{"formula": "rock-salt BaO", "sg": "Fm-3m", "xc": "DD-r2SCANH with spin-orbit coupling", "calculated band gap [eV]": 4.3, "measured": "band gap 3.9 eV"}
{"formula": "GeCl2", "sg": "C2/c", "xc": "HSE06 hybrid DFT", "calculated band gap [eV]": 2.9}
{"formula": "MgPd2Sn2", "sg": "No. 164", "xc": "DFT (PBEsol)", "calculated band gap [eV]": 0.0}
{"formula": "K2TiSe2S", "sg": "C2/c", "xc": "HSE06 hybrid DFT", "calculated band gap [eV]": 1.9}
{"formula": "Zr5Sn3S", "sg": "No. 193", "xc": "r2SCAN meta-GGA", "calculated band gap [eV]": 0.0}
{"formula": "PtSe2", "sg": "No. 186", "xc": "HSE06 hybrid DFT", "calculated band gap [eV]": 0.5, "measured": "PtSe2 (1T, P-3m1): band gap 0.62 eV (film, bilayer, scanning tunneling spectroscopy)"}
{"formula": "Ti3Ta2Mo2Zn", "sg": "No. 123", "xc": "r2SCAN meta-GGA", "calculated band gap [eV]": 0.0}
{"formula": "Ag2In2SiSe6", "sg": "No. 9", "xc": "r2SCAN+rVV10", "calculated band gap [eV]": 0.8, "measured": "band gap 1.76 eV (100 K, optical absorption edge)"}
{"formula": "orthorhombic GeS", "sg": "Pnma", "xc": "DD-r2SCANH with spin-orbit coupling", "calculated band gap [eV]": 1.7, "measured": "band gap 1.6 eV"}
{"formula": "KC2N3", "sg": "No. 15", "xc": "HSE06+D3", "calculated band gap [eV]": 4.3}
{"formula": "CdZnSe2", "sg": "R3m", "xc": "HSE06 hybrid DFT", "calculated band gap [eV]": 1.7, "measured": "CdZnSe2 (alloy, F-43m): band gap 2.1 eV (experimental value quoted from Adachi's 2009 compilation)"}
{"formula": "RbKNa2O2", "sg": "No. 51", "xc": "HSE06 hybrid DFT", "calculated band gap [eV]": 3.7}